We ran OFR2 on CrCo4Ga3 (space group #123) and found that its net spin moment is 0.48 μB/atom. When CoCr0.25Ga0.75 (alloy) is measured, the saturation moment per atom is 0.35 μB (0 K, quenched, bulk magnetic measurements). When VSnTeS2Se (space group #8) (constrained to the NbSnTeS2Se lattice) is calculated with rVV10, the net spin moment is 0.14 μB/atom. We ran SCAN+rVV10 on MnPdSeS3 (space group Cm) (-0.8% uniaxial strain along [010]) and found that its net spin moment is 0.49 μB/atom. We ran MN15-L on Mo2InGaO8 (space group #44) (under 2.5 GPa) and found that its net spin moment is 0.17 μB/atom. We ran WC on Cu2GaVS4 (space group #82) and found that its net spin moment is 0.25 μB/atom. We ran MS0 on BaSrCrSnO6 (space group #216) and found that its net spin moment is 0.20 μB/atom. When MnFe5Ni2 (space group #139) is calculated with optPBE-vdW, the net spin moment is 1.91 μB/atom. We ran DFT (LDA) on Co3Pd5 (space group P4/mmm) (+1.5% biaxial strain in the (001) plane) and found that its net spin moment is 0.91 μB/atom. When Co2Pt3Ni3 (space group Pm) is calculated with rev-vdW-DF2, the net spin moment is 0.85 μB/atom. We ran TASK on RbVOI4 (space group #12) and found that its net spin moment is 0.15 μB/atom. We ran mBEEF on MgV2Se4 (space group #227) and found that its net spin moment is 0.57 μB/atom. We ran DFT (PBEsol) on MnIrCoAl (space group P4/nmm) (+1.6% uniaxial strain along [001]) and found that its net spin moment is 1.05 μB/atom. We ran DFT (PBEsol) on LuNi5 (space group P6/mmm) (+3% uniaxial strain along [0001], other dimensions held) and found that its net spin moment is 0.25 μB/atom. We ran AM05 on TaPt4Ni4 (space group I4/mmm) and found that its net spin moment is 0.10 μB/atom. We ran DFT (PBEsol) on TiMnIrRu (space group #131) and found that its net spin moment is 0.96 μB/atom. We ran DFT (PBEsol) on RuCo6Ag3 (space group #156) (+3.6% uniaxial deformation along [1-100], cell otherwise fixed) and found that its net spin moment is 0.94 μB/atom. We ran DFT (PBEsol) on ZrMnIr (space group #74) ((001) plane strained biaxially by +1.5%) and found that its net spin moment is 0.00 μB/atom. We ran AM05 on Heusler Co2MnGa (space group Fm-3m) and found that its net spin moment is 1.02 μB/atom. Experimentally, it has a saturation moment per atom of 1 μB (L21 full Heusler, single crystal, SQUID magnetometry). When MnIn2Al6 (space group #190) is calculated with DFT (r2SCAN), the net spin moment is 0.39 μB/atom. When FeIrPt6 (space group #139) (biaxially strained by +2% in the (001) plane, cell otherwise fixed) is calculated with DFT (r2SCAN), the net spin moment is 0.63 μB/atom. When Ru4Rh3Co (space group #6) is calculated with DFT (r2SCAN), the net spin moment is 0.31 μB/atom. We ran DFT (PBEsol) on Sc3RhCo2 (space group I4/mmm) (at 3 GPa) and found that its net spin moment is 0.03 μB/atom. We ran rVV10 on HgVS2 (space group Pmc21) (spins ferromagnetic) and found that its net spin moment is 0.15 μB/atom. When Cr3Al4 (space group I4/mmm) (-2.4% biaxial strain in the (001) plane, other dimensions held) is calculated with SCAN+rVV10, the net spin moment is 0.29 μB/atom. We ran vdW-DF-cx on LuCoGaO4 (space group #8) (under 12 GPa) and found that its net spin moment is 0.00 μB/atom. We ran TASK on CsMnBiCl6 (space group P312) and found that its net spin moment is 0.56 μB/atom. We ran r2SCAN+D3(BJ) on W2TiS2Se2Te2 (space group P3m1) and found that its net spin moment is 0.13 μB/atom. We ran HISS on SrCrSi4O10 (space group #130) and found that its net spin moment is 0.25 μB/atom. When holmium digallide (space group #227) is calculated with PBEsol+SOC, the net spin moment is 1.17 μB/atom. When CrPt4 (space group I4/m) is calculated with EV93 (remark: not the ground state), the net spin moment is 0.53 μB/atom. We ran DFT (r2SCAN) on Yb2Eu2Bi2O (space group #139) ((001) plane strained biaxially by +3%) (remark: 4f moments left out) and found that its net spin moment is 2.00 μB/atom. When Co4Cu3Al (space group Cm) is calculated with DFT (LDA), the net spin moment is 0.58 μB/atom.